First-principles data

[DFT (PBEsol)] Cd2HgTe3 (space group I-4m2), -1.6% biaxial strain in the (001) plane: wavenumber of the lowest-lying optical phonon at the Brillouin zone centre (negative if imaginary) = 24.15 cm-1
[CHGNet 0.3.0 (machine-learned potential)] HfNbV2O8 (space group P2/m, #10), +3% isotropic strain within the (001) plane: energy difference ΔE with respect to the unstrained lattice = 12.54 meV atom⁻¹, half-trace of the in-plane stress tensor (compression negative) = 5.894 GPa
[EAM (force field)] copper dialuminide (space group Fm-3m, #225), constrained to the PtAl2 lattice: wavenumber of the lowest-lying optical phonon at the Brillouin zone centre (negative if imaginary) = 227.2 cm-1
[PBE+U] Cs3VF8 (space group P63mc, #186): a-axis length = 8.967 Å, cell parameter along the c axis = 7.064 Å
[SevenNet-l3i5 (machine-learned potential)] Pb2SbTaO6 (space group Fm-3m, #225): V/N = 15.3 Å³ per atom
[bond-order (force field)] cadmium telluride, -1.2% [111] uniaxial strain: energy difference ΔE with respect to the unstrained lattice = 0.772 meV atom⁻¹, σ (uniaxial, tension positive) = -0.601 GPa
[rev-vdW-DF2] manganese phosphorus triselenide (space group R-3, #148), under 2 GPa: largest atomic spin magnetic moment = 4.062 Bohr magnetons; vs measured: MnPSe3 (layered rhombohedral, R-3) at ambient pressure: ordered moment = 4.666 μB (powder, for Mn, 15 K, neutron magnetic PDF)
[r2SCAN meta-GGA] yttrium niobate (space group Cmmm, #65), under 3 GPa: reciprocal of the direction-averaged inverse hole effective mass = 2.200 m_0